1. Ge2Si9C [P3m1], +0.8% biaxial strain in the (0001) plane: GGA-PBEsol electronic density of states near the Fermi level (within about 0.4 eV) 0.086 states/eV per atom, E_strain 1.514 meV atom⁻¹, mean biaxial stress (tension positive) 1.666 GPa
2. RuMnVTi [P4mm]: PET-OMat-S (machine-learned potential) second-order elastic constant C44 72.20 GPa, VRH Poisson's ratio 0.297, polycrystalline longitudinal sound velocity 6.544 km s⁻¹, shear sound speed (polycrystalline) 3.516 km s⁻¹, elastic Debye temperature θD 493.5 K
3. VTi2HfO8 [P2], ε_biax = -0.8% in the (010) plane: GGA-PBEsol volume per atom 10.4 A^3/atom
4. SnGeO4 [Cmmm], -1% biaxial strain in the (001) plane: rigid-ion Morse (force field) lowest zone-center optical phonon frequency (negative if imaginary) 164.6 cm^-1
5. Zn2Na2SiSe [P4mm]: HSE06@PBE calculated band gap 0.86 eV
6. Pb3C2Ge [Cm]: r²SCAN volume per atom 22.7 A^3/atom
7. InAl5P6 [P31m]: GGA-PBEsol (remark: without LO-TO splitting) highest phonon wavenumber at q = 0 (without LO–TO splitting) 444 cm^-1
8. NbTa2K3O9 [P4/mmm], ε_biax = +2% in the (110) plane: GGA-PBEsol strain perpendicular to the (110) plane -1.302 %
9. InAuLi4Ge2 [R-3m]: GGA-PBE calculated band gap 0.00 eV
10. CrSe [P63mc]: GGA-PBE volume per atom 24.5 A^3/atom [expt.: CrSe (P63/mmc): volume = 17.69 Å³/atom (diffraction)]
11. ordered W0.5Mo0.5Te2, 2D slab, under an in-plane biaxial strain of +1%: HSE06@PBE calculated band gap 1.55 eV
12. ordered Ga0.5Al0.5Sb [Cm], [100] axis strained uniaxially by +2.4%: PET-OMAD-S (machine-learned potential) volume per atom 29.2 A^3/atom
13. GaZn3Ni3Sb [Amm2], at 8 GPa: GGA-PBEsol volume per atom 12.7 A^3/atom
14. alpha-HgS: GGA-PBEsol ρ_calc 8.420 g cm⁻³, mean nearest-neighbour (NN) spacing 2.412 Å, c-axis lattice parameter 9.417 Å [expt.: density = 8.1 g/cm³ (trigonal, red, 293 K), a = 4.149, c = 9.495 Å (α, cinnabar)]
15. ordered Zn0.5Hg0.5Te [R3m], ε_biax = +2% in the (0001) plane: LDA+U calculated band gap 0.00 eV
16. Mo5As4 [I4/m]: GGA-PBEsol volume per atom 16.5 A^3/atom
17. ordered Hf0.5Ti0.5O2 [I-4m2], ε_biax = -2.4% in the (001) plane: GGA-PBEsol directionally averaged hole effective mass (harmonic mean) 3.323 m₀, E_strain 13.08 meV atom⁻¹, mean biaxial stress (tension positive) -6.693 GPa
18. ordered Hf0.5Ti0.5NbSi4 [Imm2]: MACE-MPA-0 (machine-learned potential) heat of formation -0.50 eV/atom
19. Ti4CN3 [Pmmm]: r²SCAN heat of formation -1.75 eV/atom
20. NiPtGeSi [P4mm]: GGA-PBEsol electronic density of states near the Fermi level (within about 0.2 eV) 0.271 states/eV per atom, mean magnitude of the group velocity on the Fermi surface 6.037 10⁵ m/s
21. LaC6 [Pm-3m]: PET-MAD-S 1.6 (machine-learned potential) volume per atom 9.2 A^3/atom
22. Mg2PbI6 [R3m]: PBE+D3(BJ) volume per atom 36.0 A^3/atom
23. rock salt HfN: GGA-PBEsol volume per atom 11.4 A^3/atom [expt.: volume = 11.53 Å³/atom (diffraction)]
24. PbZn2Cd2GeO8 [Pmm2]: GGA-PBE maximum distance from Pb to its first-shell neighbors 2.256 Å
25. SnPdLa [P-62m]: GGA-PBEsol electronic density of states near the Fermi level (within about 0.2 eV) 0.295 states/eV per atom
26. ordered Ga0.5Al0.5P [P3m1], at 6 GPa: GGA-PBEsol (remark: without LO-TO splitting) highest phonon wavenumber at q = 0 (without LO–TO splitting) 478 cm^-1
27. Al2YBN4 [P3m1]: rev-vdW-DF2 heat of formation -0.60 eV/atom
28. InSe, 2D slab, uniaxial strain εyy = +1.2%, y in-plane and ⊥ shortest lattice vector: GGA-PBE VBM depth below vacuum 5.92 eV
29. Au2Mn [I4/mmm], ε_biax = -3% in the (001) plane: AM05 electronic density of states near the Fermi level (within about 0.2 eV) 0.306 states/eV per atom, mean magnitude of the group velocity on the Fermi surface 8.324 10⁵ m/s, spin polarization near EF -1.03 %, largest local magnetic moment (spin contribution) 3.736 μ_B, E_strain 13.96 meV atom⁻¹, mean biaxial stress (tension positive) -4.360 GPa [expt.: unstrained Au2Mn (I4/mmm): ordered moment = 3.6 μB (powder, for Mn, 0 K, neutron diffraction)]
30. Ni8GeSi7 [Cm], -0.8% biaxial strain in the (001) plane: GFN1-xTB (tight binding) (remark: doubtful: it relaxed to a cell whose proportions differ from the given one's by over 8%) volume per atom 13.8 A^3/atom
31. tausonite (TiSrO3), ε_biax = +1.6% in the (001) plane: GGA-PBE calculated band gap 1.72 eV [expt.: unstrained TiSrO3 (Pm-3m): band gap = 3.2 eV (298 K)]
32. CuNa3O3 [P4_2/mnm], ε_biax = -0.75% in the (110) plane: GGA-PBEsol volume per atom 13.2 A^3/atom [expt.: unstrained CuNa3O3 (Cmce): volume = 12.85 Å³/atom (diffraction)]